Calculations on a two-dimensional structure of NbSn₃S₈ (in-plane εxx = εyy = -0.5%) with PBE yield an electronic DOS in a window of about ±0.2 eV centered on the Fermi energy of 0.362 states/eV per atom, a ΔE vs. the undeformed cell of 0.608 meV atom⁻¹ and a mean in-plane 2D stress (positive = tensile) of -0.429 N/m. With PBE, we obtain for Zr₂NCl (P6̄m2, hexagonal) (+2.4% isotropic strain within the (0001) plane) an electronic DOS in a window of about ±0.2 eV centered on the Fermi energy of 0.445 states/eV per atom, a mean Fermi velocity ⟨vF⟩ of 3.557 10⁵ m/s, a ΔE vs. the undeformed cell of 17.69 meV atom⁻¹ and an average in-plane normal stress (+ tensile, − compressive) of 7.534 GPa. Calculations on γ′-trinickel aluminide (Pm3̄m, cubic) with PBEsol yield an electronic DOS in a window of about ±0.2 eV centered on the Fermi energy of 0.900 states/eV per atom, a mean Fermi velocity ⟨vF⟩ of 2.382 10⁵ m/s, a DOS spin polarization near EF of -38.16 % and a maximum atom-resolved spin moment of 0.259 μB. Experiment gives it an ordered moment of 0.075 μB (cubic Cu3Au type (L1_2), for Ni, magnetisation). Calculations on RuCoAl2 (I4/mmm) with MS2 yield an electronic DOS in a window of about ±0.2 eV centered on the Fermi energy of 0.305 states/eV per atom. Calculations on SbOBr₃ (C2/m, monoclinic) with rVV10 yield an electronic DOS in a window of about ±0.2 eV centered on the Fermi energy of 0.246 states/eV per atom. Calculations on a sheet of TaSnSe4 (-3% uniaxial strain along a shortest lattice vector) with PBE yield an electronic DOS in a window of about ±0.2 eV centered on the Fermi energy of 0.376 states/eV per atom, a ΔE vs. the undeformed cell of 5.751 meV atom⁻¹ and a 2D uniaxial stress σ (positive in tension) of -1.500 N/m. Calculations on NbMoS₃Se (P3m1, trigonal) (external pressure of 3 GPa) with LDA yield an electronic DOS in a window of about ±0.2 eV centered on the Fermi energy of 0.433 states/eV per atom. With PBE, we obtain for SrHg (Pm-3m) an electronic DOS in a window of about ±0.2 eV centered on the Fermi energy of 0.659 states/eV per atom, a mean Fermi velocity ⟨vF⟩ of 6.135 10⁵ m/s, a G_Hill of 15.13 GPa, a Young's modulus (Voigt–Reuss–Hill average) of 38.39 GPa, a stiffness matrix element C11 of 44.14 GPa and a stiffness matrix element C12 of 19.40 GPa. Calculations on TiPbS2Se2 (P3m1) with LDA yield an electronic DOS in a window of about ±0.2 eV centered on the Fermi energy of 0.320 states/eV per atom. With PBE, we obtain for IrAgCdSn (P2₁, monoclinic) (+0.8% isotropic strain within the (100) plane) an electronic DOS in a window of about ±0.2 eV centered on the Fermi energy of 0.245 states/eV per atom, a ΔE vs. the undeformed cell of 0.813 meV atom⁻¹ and an average in-plane normal stress (+ tensile, − compressive) of 0.999 GPa. Calculations on fluorite-type PtGa₂ with PBEsol yield an electronic DOS in a window of about ±0.2 eV centered on the Fermi energy of 0.377 states/eV per atom, a mean Fermi velocity ⟨vF⟩ of 10.63 10⁵ m/s, a G_Hill of 22.96 GPa, a Young's modulus (Voigt–Reuss–Hill average) of 65.06 GPa, a stiffness matrix element C11 of 151.9 GPa and a stiffness matrix element C12 of 119.9 GPa. Calculations on zinc-blende molybdenum mononitride with r²SCAN yield an electronic DOS in a window of about ±0.2 eV centered on the Fermi energy of 1.052 states/eV per atom, a mean Fermi velocity ⟨vF⟩ of 3.794 10⁵ m/s and a total energy with respect to the WC structure type of 283.7 meV atom⁻¹. Calculations on NbPtSe₄ (P2/m, monoclinic) with r²SCAN+rVV10 yield an electronic DOS in a window of about ±0.2 eV centered on the Fermi energy of 0.548 states/eV per atom. Calculations on Ru₇Rh (Amm2, orthorhombic) with vdW-DF2 yield an electronic DOS in a window of about ±0.2 eV centered on the Fermi energy of 0.884 states/eV per atom. Calculations on Mo₃Ga (Pm3̄n, cubic) (lattice parameters set to V₃Ga values) with WC yield an electronic DOS in a window of about ±0.2 eV centered on the Fermi energy of 0.388 states/eV per atom. Calculations on α-scandium (external pressure of 1.5 GPa) with PBE yield an electronic DOS in a window of about ±0.2 eV centered on the Fermi energy of 1.964 states/eV per atom and a mean Fermi velocity ⟨vF⟩ of 2.372 10⁵ m/s.